Computed values

Task: estimate the hybrid DFT (HSE06) result for Cu3GeTa2NbO11 (space group C2/c) (temperature: 300).
Answer: c-axis κl at T = 300 K obtained by solving the BTE at the HSE06 level 2.75 W/(m K)

Q: What does hybrid DFT (HSE06) give for TiHf2O6 (space group P4_2/mnm, No. 136) (temperature: 300)?
A: The c-axis κl at T = 300 K obtained by solving the BTE at the HSE06 level is 8.07 W/(m K).

Task: estimate the hybrid DFT (HSE06) result for WRh2O6 (space group P-31m, No. 162) (temperature: 300).
Answer: c-axis κl at T = 300 K obtained by solving the BTE at the HSE06 level 29.21 W/(m K)

Q: What does hybrid DFT (HSE06) give for Os2GeP2S (space group Pm, No. 6) (temperature: 300)?
A: The c-axis κl at T = 300 K obtained by solving the BTE at the HSE06 level is 35.66 W/(m K).

Task: estimate the hybrid DFT (HSE06) result for CoNi2KO6 (space group Cmcm, No. 63) (temperature: 300).
Answer: c-axis κl at T = 300 K obtained by solving the BTE at the HSE06 level 1.93 W/(m K)

Q: What does hybrid DFT (HSE06) give for ScInP2O8 (space group I-4m2, No. 119) (temperature: 300)?
A: The c-axis κl at T = 300 K obtained by solving the BTE at the HSE06 level is 9.03 W/(m K).

Task: estimate the hybrid DFT (HSE06) result for Cd2CuTlSb2Se4S2 (space group I-42m, No. 121) (temperature: 300).
Answer: c-axis κl at T = 300 K obtained by solving the BTE at the HSE06 level 0.31 W/(m K)

Task: estimate the hybrid DFT (HSE06) result for Ga2CdSiP4 (space group I-42m, No. 121) (temperature: 300).
Answer: c-axis κl at T = 300 K obtained by solving the BTE at the HSE06 level 22.21 W/(m K)

Task: estimate the hybrid DFT (HSE06) result for AlSiCN (space group R3m, No. 160) (temperature: 300, grain: 20).
Answer: c-axis κl at T = 300 K obtained by solving the BTE at the HSE06 level 227.42 W/(m K)

Task: estimate the hybrid DFT (HSE06) result for BeAg2SiO4 (space group Pc, No. 7) (temperature: 300).
Answer: c-axis κl at T = 300 K obtained by solving the BTE at the HSE06 level 2.44 W/(m K)

Task: estimate the hybrid DFT (HSE06) result for layered lithium niobite (temperature: 300).
Answer: c-axis κl at T = 300 K obtained by solving the BTE at the HSE06 level 4.71 W/(m K)

Task: estimate the hybrid DFT (HSE06) result for Hf3Y2N6 (space group C2/m, No. 12) (temperature: 300).
Answer: c-axis κl at T = 300 K obtained by solving the BTE at the HSE06 level 4.09 W/(m K)

In experiments on GaS (P63/mmc), the thermal conductivity is 10 W/(m K) (single crystal, in the basal plane, 295 K, steady-state heat flow).
Task: estimate the hybrid DFT (HSE06) result for gallium(II) sulfide (space group P2/m, No. 10) (temperature: 300).
Answer: c-axis κl at T = 300 K obtained by solving the BTE at the HSE06 level 5.58 W/(m K)

In the lab, MgSnO3 (phase not stated) shows a thermal conductivity of 0.0761 W/(cm K) (317.3 K, bulk density 5.18 g/cm3, water absorption 0.26%).
Q: What does hybrid DFT (HSE06) give for ilmenite magnesium metastannate (temperature: 300)?
A: The c-axis κl at T = 300 K obtained by solving the BTE at the HSE06 level is 12.43 W/(m K).

Task: estimate the hybrid DFT (HSE06) result for SnAl2GaLiAs4 (space group R3m, No. 160) (temperature: 300).
Answer: c-axis κl at T = 300 K obtained by solving the BTE at the HSE06 level 2.79 W/(m K)

Task: estimate the hybrid DFT (HSE06) result for ZnAg4P12 (space group P2_1, No. 4) (temperature: 300).
Answer: c-axis κl at T = 300 K obtained by solving the BTE at the HSE06 level 1.45 W/(m K)

Q: What does hybrid DFT (HSE06) give for orthorhombic magnesium germanium nitride (space group Pna2_1, No. 33) (temperature: 300)?
A: The c-axis κl at T = 300 K obtained by solving the BTE at the HSE06 level is 71.03 W/(m K) and the increase in lattice thermal conductivity on isotopic purification at 300 K (HSE06) is 10.4 %.

Q: What does hybrid DFT (HSE06) give for scandium aluminate (space group R3c, No. 161) (temperature: 300, grain: 20)?
A: The c-axis κl at T = 300 K obtained by solving the BTE at the HSE06 level is 14.90 W/(m K).

Task: estimate the hybrid DFT (HSE06) result for aluminum orthoborate (space group C2/m, No. 12) (temperature: 300, grain: 20).
Answer: c-axis κl at T = 300 K obtained by solving the BTE at the HSE06 level 57.26 W/(m K)

Q: What does hybrid DFT (HSE06) give for V2AgKTe2O12 (space group Cc, No. 9) (temperature: 300)?
A: The c-axis κl at T = 300 K obtained by solving the BTE at the HSE06 level is 1.27 W/(m K).

Task: estimate the hybrid DFT (HSE06) result for B4As3P (space group I-42m) (temperature: 300).
Answer: c-axis κl at T = 300 K obtained by solving the BTE at the HSE06 level 339.70 W/(m K)

Task: estimate the hybrid DFT (HSE06) result for Mg2SeS (space group P-4m2, No. 115) (temperature: 300).
Answer: c-axis κl at T = 300 K obtained by solving the BTE at the HSE06 level 16.54 W/(m K)

Task: estimate the hybrid DFT (HSE06) result for AlIrTaLi (space group F-43m, No. 216) (temperature: 300).
Answer: c-axis κl at T = 300 K obtained by solving the BTE at the HSE06 level 41.25 W/(m K)

Q: What does hybrid DFT (HSE06) give for Li2BaW2O8 (space group C2/c) (temperature: 300)?
A: The c-axis κl at T = 300 K obtained by solving the BTE at the HSE06 level is 2.00 W/(m K).